Simulation summary

According to r2SCAN+rVV10, In2Sc2N (R-3m, rhombohedral) has a ΔHf of -1.1 eV atom⁻¹. At the r2SCAN+rVV10 level, ZnHg2Te3 (Imm2, orthorhombic) shows a ΔHf of -0.3 eV atom⁻¹. According to HSE06, SnTi3O8 (P2, monoclinic) has a ΔHf of -2.8 eV atom⁻¹. According to r2SCANh, HgMg15C8 (F-43m, cubic) has a ΔHf of 0.2 eV atom⁻¹. According to r²SCAN, TiRh4CdIn2 (I4/mmm) has a ΔHf of -0.5 eV atom⁻¹. At the r²SCAN level, Al8Si (I4/mmm, tetragonal) shows a ΔHf of 0.1 eV atom⁻¹. At the r2SCANh level, In5Lu6SbO18 (Cm, monoclinic) shows a ΔHf of -2.8 eV atom⁻¹. At the r²SCAN level, Y2CaO4 (Cmcm, orthorhombic) shows a ΔHf of -3.6 eV atom⁻¹. At the r²SCAN level, ZrAsSe (Immm, orthorhombic) shows a ΔHf of -1.3 eV atom⁻¹. According to HSEsol, Pb11HgSn4Te16 (Cm) has a ΔHf of -0.4 eV atom⁻¹. According to r2SCAN+rVV10, Ca16Bi31ScO64 (Cm) has a ΔHf of -1.9 eV atom⁻¹. As measured, MgSb2O6 (P42/mnm) has a formation enthalpy of -1733 kJ/mol (at 298 K, from the Gibbs energy and entropy). At the r²SCAN level, MgSb2O6 (Pbcn, orthorhombic) shows a ΔHf of -1.8 eV atom⁻¹. At the r2SCAN+rVV10 level, Pb2RuLa5 (Pbam, orthorhombic) shows a ΔHf of -0.6 eV atom⁻¹. At the rev-vdW-DF2 level, In2MgS4 (R-3m, rhombohedral) shows a ΔHf of -0.9 eV atom⁻¹. According to optB86b-vdW, LaSbOTe2 (P4/nmm, tetragonal) has a ΔHf of -1.6 eV atom⁻¹. At the r2SCAN+rVV10 level, SiSe (Pmma, orthorhombic) shows a ΔHf of -0.3 eV atom⁻¹. According to r²SCAN, AlTcZr2 (Fm-3m, cubic) has a ΔHf of -0.4 eV atom⁻¹. At the r2SCAN+rVV10 level, In3Cd2Ag3Se8 (P-4, tetragonal) shows a ΔHf of -0.6 eV atom⁻¹. At the r²SCAN level, Pd15Zr3Si2 (P4/mmm, tetragonal) shows a ΔHf of -0.7 eV atom⁻¹. According to r²SCAN, InYSr (P63/mmc, hexagonal) has a ΔHf of -0.4 eV atom⁻¹. At the r²SCAN level, Ti2Nd2O5Se2 (I4/mmm, tetragonal) shows a ΔHf of -3.1 eV atom⁻¹. According to HSE06, VBiCa2O6 (Cmc21, orthorhombic) has a ΔHf of -2.5 eV atom⁻¹. According to r²SCAN, V4As3 (C2/m) has a ΔHf of -0.6 eV atom⁻¹. At the r2SCANh level, ZnHgO2 (R-3m, rhombohedral) (nonmagnetic calculation) shows a ΔHf of -1.0 eV atom⁻¹.